Within r²SCAN+SOC, MgZnGa (P6$_3$/mmc) is found to have an atomic volume of 17.4 A^3/atom.
tetragonal Mo$_5$Si$_3$ (I4/mcm) (at 4 GPa) was studied in DFT-r2SCAN, where its atomic volume equals 14.0 A^3/atom. In experiments on Mo5Si3 (I4/mcm) at ambient pressure, the volume is 14.17 Å³/atom (diffraction).
Within DFT-PBEsol, TiSnS4 (I-4) is found to have a unit-cell parameter a of 5.467 Å, a cell parameter along the c axis of 10.14 Å, a theoretical density of 3.230 g cm⁻³ and a mean NN distance of 2.288 Å.
Within DFT (LDA), RhPtAgAl (F$\bar{4}$3m) (at 5 GPa) is found to have a density of states within about 0.2 eV of the Fermi energy of 0.596 states/eV per atom and a mean magnitude of the group velocity on the Fermi surface of 4.338 10⁵ m/s.
ZrTiTa$_{12}$W$_2$ (Fm$\bar{3}$) was studied in DFT-r2SCAN, where its atomic volume equals 18.3 A^3/atom.
Au$_3$InSn$_3$ (R$\bar{3}$) was studied in PET-OMat-S (machine-learned potential), where its ΔH$_f$ equals -0.14 eV atom⁻¹.
Within HSE06+D3, C$_4$H$_4$Br$_2$ (P$\bar{1}$) (on the lattice of C4H4I2) is found to have a calculated lowest direct band-gap energy E$_{dir}$ of 4.203 eV.
Ga$_3$Al$_5$PAs$_7$ (Pm) (+1.6% uniaxial strain along [001], other dimensions held) was studied in DFT-PBEsol, where its direction-averaged hole mass m$_h$ (harmonic mean) equals 0.188 m_e, its strain energy per atom equals 2.424 meV atom⁻¹ and its uniaxial stress σ (positive in tension) equals 2.217 GPa.
Ni$_2$Mo$_2$AgCu$_3$ (P4mm) was studied in DFT (LDA), where its density of states within about 0.2 eV of the Fermi energy equals 0.728 states/eV per atom.
CBr2Se4 (Pna21) (at 1.5 GPa) was studied in r²SCAN+D3(BJ), where its distance from carbon to the furthest atom in its first coordination sphere equals 1.851 Å and its ΔV/V$_0$ equals -8.199 %.
Cd$_2$LaNi (Cmcm) (+1.5% uniaxial strain along [010]) was studied in DFT-r2SCAN, where its density of states within about 0.2 eV of the Fermi energy equals 0.456 states/eV per atom, its strain energy per atom equals 1.132 meV atom⁻¹ and its uniaxial stress σ (positive in tension) equals 1.317 GPa.
V$_2$WO$_8$ (P1) was studied in rMGGAC, where its photon energy at which the absorption coefficient reaches 10 μm⁻¹ equals 3.394 eV, its optical reflectivity at a wavelength of 589 nm equals 19.85 %, its n at 589 nm equals 2.607, its optical constant k at λ = 589 nm equals 0.003, its n at 193 nm equals 1.698 and its optical constant k at λ = 193 nm equals 1.512.
AuZn$_5$ (F$\bar{4}$3m) was studied in TPSS, where its density of states within about 0.2 eV of the Fermi energy equals 0.337 states/eV per atom.
Cr$_2$AlN (P6$_3$/mmc) was studied in DFT-HSE06 (remark: doubtful), where its ΔH$_f$ equals -0.22 eV atom⁻¹.
Within DFT-r2SCAN, NbMo$_2$O$_6$ (P4$_2$/mnm) (+3% biaxial strain in the (100) plane) is found to have a cell parameter along the c axis of 8.795 Å, a theoretical density of 6.034 g cm⁻³, a mean NN distance of 1.987 Å, a distance from oxygen to the closest atom in its first coordination shell of 1.943 Å, a distance from oxygen to the furthest atom in its first coordination sphere of 2.149 Å and an out-of-plane strain ε$_⊥$ for the (100) orientation of -3.735 %.
Within PET-OMat-S (machine-learned potential), YGe$_2$ (I4$_1$/amd) is found to have an isotropic shear modulus μ (Hill approximation) of 16.33 GPa, a polycrystalline Young's modulus (Hill) of 45.26 GPa, a single-crystal elastic constant C11 of 105.8 GPa, a single-crystal elastic constant C12 of 58.95 GPa, a single-crystal elastic constant C13 of 38.34 GPa and a single-crystal elastic constant C33 of 111.4 GPa.